We ran HSE06+D3 on CdHSBr (P6_3mc) and found that its average volume per atom is 21 A^3/atom.
We ran vdW-DF-cx on TaNbS (P4/nmm) and found that its average volume per atom is 17 A^3/atom.
When AcTe3S (P21/m) is calculated with r2SCAN+rVV10, the average volume per atom is 31 A^3/atom.
When Pt2BeSi (Fm-3m) is calculated with r²SCAN, the average volume per atom is 13 A^3/atom.
When Ni2CrO3 (Immm) is calculated with r2SCAN+U, the average volume per atom is 10 A^3/atom.
We ran r2SCAN+rVV10 on KSn2I5 (I4/mcm) and found that its average volume per atom is 38 A^3/atom.
When LiMnSb (P4/nmm) is calculated with r2SCAN+rVV10, the average volume per atom is 21 A^3/atom.
When MgHCl (P4/nmm) is calculated with r²SCAN, the average volume per atom is 15 A^3/atom.
When Mn2SeS (P6_3/mmc) is calculated with r²SCAN, the average volume per atom is 18 A^3/atom.
We ran r²SCAN on Sc2ZrC2 (R-3m) and found that its average volume per atom is 16 A^3/atom.
When YTh2Sb2Te (P3m1) is calculated with r²SCAN, the average volume per atom is 31 A^3/atom.
We ran r²SCAN on ZnGaAl2Sb4 (I-42m) and found that its average volume per atom is 29 A^3/atom.
We ran r²SCAN on RbMoAsO6 (Ima2) and found that its average volume per atom is 14 A^3/atom.
When RbInAl2Te4 (I422) is calculated with r2SCAN+rVV10, the average volume per atom is 32 A^3/atom.
When thallous fluoride (Fm-3m) is calculated with rev-vdW-DF2, the average volume per atom is 22 A^3/atom. Experiment gives TlF (Pma2) a volume of 21.63 Å³/atom (diffraction).
When ScMoTc2 (Fm-3m) is calculated with r²SCAN, the average volume per atom is 16 A^3/atom.
When Rb2KGe3Cl9 (P-1) is calculated with r2SCAN+rVV10, the average volume per atom is 29 A^3/atom.
We ran r2SCAN+rVV10 on MoTcTe2 (Pm) and found that its average volume per atom is 26 A^3/atom.
We ran r2SCAN+rVV10 on YbMg2Sb2 (P-3m1) and found that its average volume per atom is 27 A^3/atom. Experiment gives YbMg2Sb2 (P-3m1) a volume of 28.24 Å³/atom (diffraction).
When Rb2TlSbI6 (P-1) is calculated with r2SCAN+rVV10, the average volume per atom is 46 A^3/atom.
We ran r²SCAN on Sc3O3(OH)2F (Pmn2_1) and found that its average volume per atom is 10 A^3/atom.
When BaPt3Se4 (P4/m) is calculated with r²SCAN, the average volume per atom is 23 A^3/atom.
When RbGeBrF3 (P1) is calculated with r²SCAN, the average volume per atom is 21 A^3/atom.
When CsTaMoO6 (Ima2) is calculated with r²SCAN, the average volume per atom is 16 A^3/atom.
When Ru2Ir7C (R3m) is calculated with r²SCAN, the average volume per atom is 13 A^3/atom.
We ran r2SCANh on CaC2-type LuC2 (I4/mmm) and found that its average volume per atom is 13 A^3/atom.
We ran r²SCAN on Sc2WO6 (P4_2/mnm) and found that its average volume per atom is 12 A^3/atom.
We ran r²SCAN on BaAuGa (P6_3/mmc) and found that its average volume per atom is 29 A^3/atom.
We ran r²SCAN on caesium graphite (P6/mmm) and found that its average volume per atom is 14 A^3/atom.
We ran r²SCAN on H2O (Cmc21) and found that its average volume per atom is 10 A^3/atom. Experiment gives H2O (Cmc21) a volume of 10.72 Å³/atom (diffraction).
We ran r²SCAN on WIrPt (Pnma) and found that its average volume per atom is 15 A^3/atom.
When Sr2OF2 (P-3m1) is calculated with r²SCAN, the average volume per atom is 17 A^3/atom.